Calculated properties

crystal & symmetry & theory & remark & V/N [Å³/atom] & experiment \\
\hline
FePd2Pt2 & Cm & HSE12 & - & 14.8 & - \\
SnGeB4O6F4 & Cm & r²SCAN+rVV10 & - & 9.9 & - \\
LaCo2SiN & Cmcm & HSE & doubtful & 14.6 & - \\
InHf2Zr3N4 & C2/m & r²SCAN & - & 14.6 & - \\
HgZn2SSe2 & P1 & r²SCAN & - & 23.6 & - \\
Zr6MnSnPb intermetallic & P-6 & r²SCAN & - & 21.8 & - \\
scandium aluminum oxide (Sc6Al2O) & Fm-3m & HSE & - & 19.2 & - \\
scandium zirconium nitride (ScZr5N6) & C2/m & r²SCAN & - & 11.9 & - \\
YHSe2 & P21/m & HSE06+D3 & - & 24.8 & - \\
CoPdNi2 intermetallic & P3m1 & MACE-MPA-0 (machine-learned potential) & - & 12.2 & - \\
GaAl3SbPAs2 & Amm2 & PET-OMat-S (machine-learned potential) & - & 24.4 & - \\
monoclinic distrontium silicate & - & rigid-ion Morse (force field) & - & 14.6 & - \\
SrPtGa3 intermetallic & I4mm & GGA-PBEsol & - & 20.1 & - \\
titanium niobium tantalum carbide (Ti3Nb3Ta2C6) & Pm & HSE & - & 11.9 & - \\
InAl8 intermetallic & I4/mmm & r²SCAN+SOC & - & 17.0 & - \\
NiRhAgCu3 & I4/mmm & r²SCAN & - & 12.8 & - \\
Ca3SO5 & Imm2 & MACE-MPA-0 (machine-learned potential) & - & 15.0 & - \\
orthorhombic copper metagermanate & - & MACE-MPA-0+D3(BJ) (machine-learned potential) & not the ground state & 12.0 & volume 11.98 Å³/atom (diffraction) \\
KLi2AsBr6 & R-3 & GGA-PBEsol & - & 30.1 & - \\
SiSO & I212121 & HSE & - & 18.8 & - \\
tantalum chromium tungsten nitride (Ta4CrW3N4) & I4mm & GGA-PBEsol & - & 11.9 & - \\
lanthanum cobalt boride (LaCoB2) & Cc & r²SCAN & - & 15.1 & - \\
Zr3NbCu2 & P4/mmm & GGA-PBEsol & - & 17.8 & - \\
Au2C3S3 & P-1 & PET-OMAD-S (machine-learned potential) & - & 17.7 & - \\
MoRh2Al intermetallic & P4/mmm & r²SCAN+D3(BJ)+SOC & - & 13.7 & - \\
lithium metastannate & Cmc21 & GGA-PBEsol & - & 11.9 & - \\
Ba2CaAlGaP4 & Cm & PET-OMat-S+D3(BJ) (machine-learned potential) & - & 24.3 & - \\
MgZn2 intermetallic & C2/c & r²SCAN & - & 16.3 & MgZn2 (P63/mmc): volume 16.23 Å³/atom (diffraction) \\
osmium ruthenium iron phosphide (OsRuFe2P4) & Pm & SevenNet-0 (machine-learned potential) & doubtful: it relaxed to a cell whose proportions differ from the given one's by over 8% & 12.5 & - \\
CaC2-type cerium dicarbide & - & MACE-MPA-0 (machine-learned potential) & - & 14.9 & volume 16.21 Å³/atom (diffraction) \\
Sc8Sn3GeSe4 & R-3m & PET-OMAD-S (machine-learned potential) & - & 21.5 & - \\
Zn2SnGeAsSb3 & P1 & GGA-PBEsol & - & 28.0 & - \\